DFT results

rigid-ion Morse (force field) gives Sr2ZrTiO6 (P4/mmm) (P4/mmm order with 33% unlike pairs) a relative energy E_rel (reference: Fm-3m ordering) of 22.34 meV per atom.
PET-OMat-S (machine-learned potential) predicts that Mn4GeS8 (#216) has a heat of formation of -0.5 eV per atom.
bond-order (force field) predicts that CdZnTe2 (#156) ((0001) biaxial strain, ε = -1%) has an E_strain of 1.039 meV per atom and a mean in-plane stress (negative in compression) of -0.646 GPa.
HSE06@PBE gives a two-dimensional structure of ZrSSe a calculated bandgap energy of 1.6 eV.
DFT-PBE predicts that PdNi2 (#139) (magnetic ordering: ferromagnetic) has a heat of formation of 0.0 eV per atom.
DFT-PBEsol predicts that NiRu2Co (#187) has a mass density of 11.11 g cm⁻³, a mean distance to the closest neighbouring atom of 2.512 Å, a cell length a of 2.610 Å, a c of 8.100 Å and an avg. NN distance at the Ni site (12 neighbors) of 2.579 Å.
DFT-r2SCAN gives Zn2STe (#156) a heat of formation of -0.7 eV per atom.
PET-MAD-S 1.6 (machine-learned potential) gives elpasolite K2NaAlF6 a volume of 13 Å³ per atom. Measurements on K2NaAlF6 (Fm-3m) find a volume of 13.36 Å³/atom (diffraction).
DFT-r2SCAN predicts that Ta2Al3C4 (#194) has a volume of 11 Å³ per atom.
DFT-HSE06 gives Pb3SSe2 (#71) a calculated minimum direct band gap of 0.877 eV.
HSE06@PBE gives cubic Ba2BiSbO6 ((001) biaxial strain, ε = -1.2%) a calculated bandgap energy of 2.7 eV.
LDA (VWN) predicts that Co2SiGe (P4/mmm) (+1% uniaxial strain along [110]) has a calculated bandgap energy of 0.0 eV.
DFT-PBE predicts that Fe7Co6Ni (P2/m) (-1% biaxial strain in the (001) plane) has a D(E) averaged from about 0.4 eV below to about 0.4 eV above E_F of 0.811 states/eV per atom, a spin polarisation near the Fermi level of -62.30 %, a largest on-site spin moment of 2.809 μ_B, an E_strain of 1.952 meV per atom and a mean in-plane stress (negative in compression) of -2.468 GPa.
DFT (LDA) gives CoNi2RhAl4 (#74) (remark: doubtful: it includes the strain energy of another functional's geometry) a heat of formation of -0.8 eV per atom.
PBE+rVV10L gives 1T-HfSe2 (P-3m1) (+3% biaxial strain in the (0001) plane) a lowest q = 0 optical phonon frequency ν_opt (minus sign if imaginary) of 89.33 cm-1.
PBE+U gives Mn2AlF9 (#15) a heat of formation of -3.1 eV per atom.
RPBE predicts that PtNi3Sn4 (#160) has a volume of 18 Å³ per atom.
DFT-r2SCAN predicts that ZnSnO2 (#129) (remark: doubtful: it includes the strain energy of another functional's geometry) has a heat of formation of -1.3 eV per atom.
WC gives ScAl3N4 (#156) an electron effective mass of 0.93 m_e.
DFT (LDA) predicts that Zn2SeS (#156) has an electron effective mass of 0.12 m_e.
PET-OMAD-S (machine-learned potential) gives Pb4SnS5 (#71) (under +2.25% shear between [100] and [001]) an E_strain of 2.534 meV per atom and a τ of 1.425 GPa.
PBE+U gives MnZnOTe (#156) ((0001) biaxial strain, ε = +2%) a D(E) averaged from about 0.2 eV below to about 0.2 eV above E_F of 0.057 states/eV per atom, a spin polarisation near the Fermi level of 53.81 % and a largest on-site spin moment of 4.497 μ_B.
DFT-PBE gives Nb2PtCu (P4/mmm) a heat of formation of -0.1 eV per atom.
MACE-MPA-0 (machine-learned potential) gives CaY (Pm-3m) an isotropic shear modulus μ (Hill approximation) of 13.68 GPa, a Hill-averaged Young's modulus of 35.24 GPa, a c11 of 34.25 GPa, a c12 of 24.46 GPa, a c44 of 26.38 GPa and a Poisson's ratio (Hill) of 0.288.